First-principles data

In2NSb in Cm, no. 8, uniaxially strained by -2.4% along [100] by DFT-LDA => computed VBM–CBM gap 0.0 eV
BaCaHfTiO6 in I-4, -1.5% biaxial strain in the (001) plane by DFT-LDA => computed VBM–CBM gap 2.9 eV
InGaAl2O6 in Cm, no. 8, +0.5% (001) biaxial strain by DFT-LDA => computed VBM–CBM gap 2.7 eV
YAl3Ga2N6 in P3m1 by HSE06 hybrid DFT => computed VBM–CBM gap 1.6 eV
Al5P3As2 in R3m by DFT (PBE) => computed VBM–CBM gap 1.4 eV
InGaAlN3 in P3m1, no. 156 by DFT (PBE) => computed VBM–CBM gap 0.8 eV
MgZnPI in P3m1 by HSE06 hybrid DFT => computed VBM–CBM gap 1.7 eV
InBN2 in P3m1, no. 156 by HSE06 hybrid DFT => computed VBM–CBM gap 0.9 eV
Li3PS4 in I-42m, no. 121 by DFT (PBE) => computed VBM–CBM gap 2.8 eV
rock-salt CsCl in Fm-3m by TPSS => computed VBM–CBM gap 5.6 eV [measured: CsCl (Pm-3m): band gap 8.3 eV]
CuAu-I GaAlAs2 by HSE06@PBE => computed VBM–CBM gap 1.8 eV
MgCd2ZnS4 in P3m1, no. 156, uniaxially strained by +2% along [1-100] by r2SCAN meta-GGA => computed VBM–CBM gap 2.0 eV
rhombohedral KNbO3 in R3m, -1% uniaxial strain along [0001] by HSE06@PBE => computed VBM–CBM gap 4.2 eV
Cd3ZnTe4 in Cm, no. 8, +3% (001) biaxial strain by DFT-LDA => computed VBM–CBM gap 0.6 eV
In5GaN4As2 in P31m, no. 157 by DFT (PBEsol) => computed VBM–CBM gap 0.0 eV
HgCdSb in F-43m, no. 216 by DFT-LDA => computed VBM–CBM gap 0.0 eV